Simulation summary

crystal & symmetry & system & theory & remark & valence band maximum below the vacuum level [eV] & experiment \\
\hline
orthorhombic vanadium sesquioxide (V2O3) & Iba2 & (011) surface plane, O-terminated, with VO, O and 2 V beneath, from the bulk band edges & r2SCAN+U & - & 4.26 & - \\
half-Heusler HfPdSn(100) & - & terminated by a half layer of Pd, with HfSn beneath, from the bulk band edges & HSE06 & - & 4.34 & - \\
tetragonal Ge3Si(100) & P-4m2 & GeSi-terminated, with 2 Ge beneath, from the bulk band edges & r2SCAN & - & 4.94 & - \\
InGa3As4 & P-43m & (210) surface, ending in half a plane of Ga over As, Ga (out of InGa) and As, from the bulk band edges & r2SCAN+rVV10 & - & 4.87 & - \\
triclinic barium hexatitanate (BaTi6O13) & P-1 & (100) surface plane, O-terminated, with O and TiO beneath, from the bulk band edges & HSE06 & - & 8.19 & - \\
monoclinic SbO(PO4) & C2/c & (110) surface plane, O-terminated, with P beneath, from the bulk band edges & HSE06 & - & 12.21 & - \\
monoclinic La3ONSe2(010) & C2/m & La3ONSe2-terminated, with La3ONSe2 beneath, from the bulk band edges & r2SCAN & - & 4.32 & - \\
triclinic FeSnF4(101) & P-1 & SnF-terminated, with F beneath, from the bulk band edges & HSE06 & - & 5.03 & - \\
orthorhombic BaAu2GeSe4(001) & I222 & AuSe2-terminated, with BaGe beneath, from the bulk band edges & r2SCAN+rVV10 & - & 4.91 & - \\
monoclinic BaYAgO3(011) & P2_1/m & Ba-terminated, with O and AgO beneath, from the bulk band edges & r2SCAN & - & 3.48 & - \\
orthorhombic Sr2MgBiSb(130) & Cmc2_1 & Sr-terminated, with Mg beneath, from the bulk band edges & HSE06 & - & 3.37 & - \\
tetragonal Ca2Ge7O16(100) & P-4b2 & O-terminated, with O and Ge beneath, from the bulk band edges & r2SCAN & - & 8.13 & - \\
MgTi2O2(PO4)2 & P21/c & (001) surface, ending in Ti over 2 O, from the bulk band edges & HSE06 & - & 7.95 & - \\
monoclinic copper(II) iodate (Cu(IO3)2) & P2_1/m & (103) surface plane, I-terminated, with IO3 (out of Cu2I2O6), 2 O, I, O (out of 3 O), Cu2IO3 (out of Cu2I2O6), 2 O, O and I beneath, from the bulk band edges & r2SCAN+rVV10 & - & 4.60 & - \\
cubic SrSnO3 & Pm-3m & (210) surface, ending in half a plane of SrO over SnO2, from the bulk band edges & r2SCAN & - & 5.08 & SrSnO3 (Pnma): ionisation energy 8.024 eV (film, 11 nm, in situ UPS) \\
monoclinic zirconium tetrachloride (ZrCl4) & P2/c & (100) surface plane, Cl-terminated, with Cl and Zr beneath, from the bulk band edges & HSE06 & - & 8.81 & - \\
rhombohedral potassium hexafluoroaurate (KAuF6) & R-3m & (10-10) surface plane, F-terminated, with 2 F and KAu beneath, from the bulk band edges & HSE06 & - & 10.85 & - \\
tetragonal Ag2GaAlTe4(101) & I-4 & Ag-terminated, with Te, Ag, Te and Al beneath, from the bulk band edges & HSE06 & - & 5.42 & - \\
ZnAl2GeN4 & I-42m & (101) surface, ending in half a plane of Zn over N, from the bulk band edges & r2SCAN & - & 6.09 & - \\
ilmenite-type manganese metastannate(01-12) & - & O-terminated, with O and Mn beneath, from the bulk band edges & HSE06 & - & 6.05 & - \\
orthorhombic Ba2MgBiSb(100) & Cmc2_1 & Ba2MgBiSb-terminated, with Ba2MgBiSb beneath, from the bulk band edges & HSE06 & - & 3.87 & - \\
hexagonal calcium zinc oxysulfide (CaZnOS) & P6_3mc & (11-20) surface plane, CaZnOS-terminated, with CaZnOS beneath, from the bulk band edges & HSE06 & - & 5.70 & - \\
tetragonal MnTi2O4(110) & I4_1/a & terminated by a half layer of Mn, with O beneath, from the bulk band edges & r2SCAN+U & - & 3.93 & - \\
monoclinic YAg(CO3)2(22-1) & C2/c & O-terminated, with O and 2 O beneath, from the bulk band edges & r2SCAN & - & 6.70 & - \\
tetragonal praseodymium oxytelluride (Pr2O2Te) & I4/mmm & (103) surface plane, O-terminated, with Pr2Te beneath, from the bulk band edges & HSE06 & 4f levels left out & 4.53 & - \\
wurtzite-derived Mg2PN3(010) & - & N-terminated, with Mg2P beneath, from the bulk band edges & HSE06 & - & 5.45 & - \\
BeGeSb2 & I-42d & (101) surface, ending in half a plane of Sb over Be, from the bulk band edges & r2SCAN+rVV10 & - & 4.32 & - \\
hexagonal Ba2CrNbO6(10-12) & P6_3/mmc & terminated by a half layer of O, with Nb beneath, from the bulk band edges & HSE06 & - & 6.07 & - \\
orthorhombic silver tetrafluoroborate (AgBF4) & Pnma & (001) surface plane, F-terminated, with F and Ag beneath, from the bulk band edges & r2SCAN & - & 7.77 & - \\
monoclinic Cd3O2S(33-1) & Cc & Cd-terminated, with CdO2S beneath, from the bulk band edges & r2SCAN & - & 5.95 & - \\
triclinic ZnIn2TeSe3(001) & P1 & terminated by a half layer of In, with Te beneath, from the bulk band edges & r2SCAN+rVV10 & - & 5.48 & - \\
monoclinic BaSnSiSe4(10-1) & P2_1/m & Sn-terminated, with Se beneath, from the bulk band edges & r2SCAN+rVV10 & - & 4.96 & - \\